S₃Se₂Sr₆Te (Cm, monoclinic)
functional: r2SCAN+SOC
theoretical band gap: 2.26 eV

AgIn intermetallic (P2₁/m, monoclinic), (100) surface, 13.0 Å slab
functional: DFT-HSE06
theoretical band gap: 0.00 eV

As₄Ga₅Sb(100) slab (I-4, tetragonal), 18.2 Å slab
functional: DFT-HSE06
theoretical band gap: 1.57 eV

ZrNbFeCo3 (R3m)
functional: DFT-r2SCAN
theoretical band gap: 0.00 eV

TiTaNb₃ intermetallic (C2/m, monoclinic)
functional: DFT-r2SCAN
theoretical band gap: 0.00 eV

KAgF6 (R-3m), (11-20) surface, 7.7 Å film
functional: GW (G₀W₀@r2SCAN)
theoretical band gap: 6.32 eV

MnFe₃CoNi intermetallic (P4mm, tetragonal), (110) surface, 3.5 Å slab
functional: DFT-PBEsol
theoretical band gap: 0.00 eV

zirconium nickel germanide (ZrNiGe) (Pnma, orthorhombic), (001) surface, 7.3 Å slab
functional: DFT-HSE06
theoretical band gap: 0.00 eV

yttrium telluride (Y₂Te₃) (Fddd, orthorhombic), (100) surface, 8.6 Å slab
functional: DFT-HSE06
theoretical band gap: 1.56 eV

MoSSe (Pmma, orthorhombic), freestanding sheet, 2-layer-thick film
functional: HSEsol
theoretical band gap: 1.79 eV
lab value: MoSSe (Janus 1H monolayer, P3m1): optical gap = 1.75 eV (monolayer, 77 K, photoluminescence)

Ca₅N₂S₂ (C2/m, monoclinic)
functional: DFT (LDA)
theoretical band gap: 1.39 eV

Ir₃Al₄ intermetallic (R-3m, rhombohedral)
functional: DFT-HSE06
theoretical band gap: 0.00 eV

scandium tin nitride (Sc₄Sn₂N) (I4/mmm, tetragonal)
functional: DFT-HSE06
theoretical band gap: 0.00 eV

Mg₃Ag₃Zn₂ intermetallic (Immm, orthorhombic), (100) surface, 5.0 Å slab
functional: HSEsol
theoretical band gap: 0.00 eV

Se (C222₁, orthorhombic)
functional: HSE03
theoretical band gap: 1.40 eV
lab value: Se (hexagonal selenium, P3121): band gap = 1.8 eV (quoted experimental value)

barium nickel gold phosphide (BaNiAuP) (P4/nmm, tetragonal), (101) surface, 11.0 Å slab
functional: DFT-PBEsol
theoretical band gap: 0.00 eV

titanium gallium fluoride (TiGa₂F₈) (C2/m, monoclinic)
functional: HISS+SOC
theoretical band gap: 3.93 eV

yttrium copper oxide (YCuO₃) (Pbcm, orthorhombic), (010) surface, 18.2 Å slab
functional: DFT-r2SCAN
theoretical band gap: 0.78 eV

Mn5Fe (P-6m2)
functional: DFT-HSE06
theoretical band gap: 0.00 eV

indium aluminum nitride (InAl₄N₅) (I-4, tetragonal)
functional: DFT-PBEsol
theoretical band gap: 2.77 eV
lab value: Al0.8In0.2N (alloy, P63mc): band gap = 4.44 eV (film, in the basal plane, 300 K, spectroscopic ellipsometry)

PdAu₂Sn₄ intermetallic (C2/m, monoclinic), (010) surface, 8.3 Å slab
functional: DFT-r2SCAN
theoretical band gap: 0.00 eV

C₂PSiZr₄(11-20) slab (P-6m2, hexagonal), 5.0 Å slab
functional: DFT-HSE06
theoretical band gap: 0.00 eV

Br₅RbSTaTl (Imm2, orthorhombic)
functional: DFT-HSE06
theoretical band gap: 2.69 eV

Ta₂Nb intermetallic (I4/mmm, tetragonal), (100) surface, 8.2 Å slab
functional: DFT-r2SCAN
theoretical band gap: 0.00 eV

hafnium palladium arsenide (HfPdAs) (P-62m, hexagonal), (10-10) surface, 17.2 Å slab
functional: DFT-HSE06
theoretical band gap: 0.00 eV

AsSb (Imm2, orthorhombic)
functional: N12-SX
theoretical band gap: 0.00 eV
lab value: AsSb (R3m): band gap = 0 eV (metallic, no gap)

cadmium tantalum niobium oxide (CdTaNbO₆) (Cm, monoclinic)
functional: DFT-HSE06
theoretical band gap: 5.01 eV

indium phosphide (InP) (P4₂/mnm, tetragonal), (100) surface, 14.3 Å slab
functional: HSE12s
theoretical band gap: 1.81 eV
lab value: bulk InP (F-43m): band gap = 1.3 eV (300 K)

barium silver bismuth telluride (BaAgBiTe₃) (P2₁/m, monoclinic), (010) surface, 9.0 Å slab
functional: DFT-HSE06
theoretical band gap: 1.67 eV

manganese cobalt silicide (Mn₃Co₃Si₂) (R3m, rhombohedral), (11-20) surface, 3.9 Å slab
functional: DFT-r2SCAN
theoretical band gap: 0.00 eV

B₂NP(110) slab (Pmc2₁, orthorhombic), 12.5 Å slab
functional: SCAN
theoretical band gap: 1.21 eV

GeN₂Sr(110) slab (I-42d, tetragonal), 6.0 Å slab
functional: DFT-HSE06
theoretical band gap: 2.69 eV